Computed values

Formula  Space group  Case  Method  Result  observed
SrLa<sub>2</sub>TaO<sub>6</sub>  #148  constrained to the SrLa<sub>2</sub>RuO<sub>6</sub> lattice  r2SCAN meta-GGA  mean distance to the nearest neighbour 2.136 Å; mean distance from the Ta site to its 6 nearest neighbours 2.027 Å  -
C<sub>4</sub>H<sub>6</sub>N<sub>4</sub>O<sub>3</sub>Se<sub>2</sub>  #2  under 3 GPa pressure  r²SCAN+D3(BJ)  volume 9.8 Å³ per atom  -
cubic CsPbBr3  Pm-3m  -  r²SCAN-L  volume 41.5 Å³ per atom  volume 40.45 Å³/atom (diffraction)
Bi2Si3O9  P63/m  -2.4% uniaxial strain along [1-100]  GGA-PBEsol  volume 13.6 Å³ per atom  -
Al<sub>2</sub>Si<sub>2</sub>O<sub>7</sub>  #227  -  rSCAN  formation energy -2.90 eV per atom  Al2Si2O7 (metakaolinite): formation enthalpy -3341 kJ/mol (298 K)
ordered KBr<sub>0.8</sub>I<sub>0.2</sub>  #12  -  SCAN  mean electron effective mass 0.38 electron masses  -
ordered ZrW<sub>0.5</sub>Mo<sub>0.5</sub>  #99  -  r2SCAN meta-GGA  density 10.06 g/cm³; mean distance to the nearest neighbour 2.814 Å; lattice constant a 3.225 Å; lattice constant c 7.335 Å; mean distance from the Zr site to its 13 nearest neighbours 3.124 Å  -
Ti<sub>3</sub>MoPd<sub>2</sub>  #164  under 12 GPa pressure  EAM (force field)  volume 15.8 Å³ per atom  -
AgHg<sub>2</sub>InSe<sub>2</sub>S<sub>2</sub>  #1  -  HSE06 hybrid DFT  theoretical smallest direct gap 0.666 eV  -
PdAu2In  P3m1  -1.5% uniaxial strain along [11-20]  r2SCAN meta-GGA  mean transverse strain 0.826 %  -
LiScInAl  #47  -  r2SCAN meta-GGA  formation energy -0.40 eV per atom  -
C<sub>4</sub>N<sub>5</sub>S<sub>3</sub>  #2  under 4 GPa pressure  rVV10  volume 11.9 Å³ per atom  C4N5S3 (P-1) at ambient pressure: volume 13.91 Å³/atom (293 K, diffraction)
Ni<sub>5</sub>In<sub>3</sub>  #65  (010) in-plane biaxial strain of -1.6%  HSE06 hybrid DFT  volume 13.8 Å³ per atom  -
CAuClSe  #63  (010) in-plane biaxial strain of -1.5%, no out-of-plane cell relaxation  TASK  mean electron effective mass 0.97 electron masses  -
NbMoTi<sub>6</sub>  #123  -  r2SCAN meta-GGA  volume 16.9 Å³ per atom  -
RbMg4Sb3  P4/mmm  +0.5% uniaxial strain along [001]  r2SCAN meta-GGA  volume 31.5 Å³ per atom  -